DFT results

| Formula | Symmetry | Case | Theory | Remark | Result | measured |
|---|---|---|---|---|---|---|
| NbW2Mo | Pm | - | r2SCAN meta-GGA | - | lattice parameter along the a axis 2.763 Å; b-axis lattice constant 4.512 Å; lattice parameter c 5.310 Å; density 14.17 g cm⁻³; average distance from each atom to its closest neighbor 2.757 Å; lattice parameter β (conventional cell) 99.91 deg | - |
| CaMn4O8 | R-3m | under biaxial strain of -1% in the (0001) plane | DFT (PBEsol) | - | net magnetization 0.77 Bohr magnetons per atom | - |
| monoclinic HfO2 | - | under biaxial strain of -1.5% in the (100) plane | PET-OMat-S (machine-learned potential) | - | average volume per atom 11.4 Å³ per atom | unstrained HfO2 (P21/c): volume = 11.53 Å³/atom (diffraction) |
| AgCrP2Se6 | - | freestanding sheet, uniaxial strain of +2.4% in the sheet plane, transverse to the shortest primitive vector | DFT-LDA | - | maximum spin magnetic moment on a single atom 3.192 μB | - |
| WPtS4 | P2/m | - | rVV10 | - | calculated bandgap energy 0.00 eV | - |
| Hg2AsCl | R3m | - | PET-MAD-S 1.6 (machine-learned potential) | - | formation energy from the elements -0.23 eV/atom | - |
| HfSi5N8 | I-4 | - | GFN1-xTB (tight binding) | - | lowest optical phonon frequency at Γ (imaginary shown as negative) 102.0 cm-1 | - |
| tetragonal SrSnO3 | I4/mcm | - | r2SCAN meta-GGA | doubtful | average volume per atom 13.3 Å³ per atom | SrSnO3 (Pnma): volume = 13.13 Å³/atom (diffraction) |
| NaAgTa2O6 | R3 | - | DFT (PBE) | - | electron band mass 0.47 mₑ | - |
| SiGe | Cm | under biaxial strain of +2% in the (001) plane | GFN1-xTB (tight binding) | doubtful: the gap is so narrow that the bands may be inverted | electron band mass 0.27 mₑ | - |
| EuZnSiSe4 | Ama2 | - | PET-OMat-S (machine-learned potential) | - | lowest optical phonon frequency at Γ (imaginary shown as negative) 35.65 cm-1 | - |
| AlCu2InO4 | C2/m | - | DFT (PBEsol) | doubtful | hole conductivity effective mass (directional harmonic mean) 2.801 mₑ | - |
| WCrP2Cl2 | P-6m2 | - | LDA (VWN) | - | DOS near EF (about ±0.2 eV) 0.825 states/eV per atom | - |
| CrNiTe2 | R3m | - | DFT (PBE) | - | net magnetization 0.71 Bohr magnetons per atom | - |
| CrPtS4 | P2/m | - | HSE06 hybrid DFT | - | calculated bandgap energy 0.00 eV | - |
| Ga4Al2SbPAs4 | C2 | under biaxial strain of +1% in the (001) plane | DFT (PBEsol) | - | lattice parameter along the a axis 5.770 Å; b-axis lattice constant 17.25 Å; lattice parameter c 5.660 Å; density 4.630 g cm⁻³; average distance from each atom to its closest neighbor 2.454 Å; shortest bond length from Ga to its first coordination sphere 2.411 Å | - |
| PtPdF8 | C2 | uniaxially strained by -0.5% along [100] | DFT (PBE) | doubtful | hole conductivity effective mass (directional harmonic mean) 3.479 mₑ | - |
| ZrSiC2 | P63mc | biaxially strained by -3% in the (0001) plane, cell otherwise fixed | revPBE | - | hole conductivity effective mass (directional harmonic mean) 0.558 mₑ | - |
| BaAg2GeS4 | I-42m | - | DFT (PBE) | - | calculated minimum vertical band gap 1.020 eV | - |
| CoNi3Si8 | Pmmm | under biaxial strain of -0.75% in the (001) plane | DFT (PBEsol) | - | average volume per atom 12.7 Å³ per atom | - |
| In2GaSe2S | - | freestanding sheet, -1.5% uniaxial strain along the shortest lattice vector | DFT (PBEsol) | - | IP 5.91 eV | - |
| AuBiSn2O6 | Pmm2 | - | WC | doubtful: it includes the strain energy of another functional's geometry | formation energy from the elements -1.03 eV/atom | - |
| TaW3 | Ama2 | - | DFT (PBEsol) | doubtful: it includes the strain energy of another functional's geometry | formation energy from the elements 0.06 eV/atom | - |
| V6BiSb | P-6m2 | - | PET-OMat-S (machine-learned potential) | - | B0 117 GPa | - |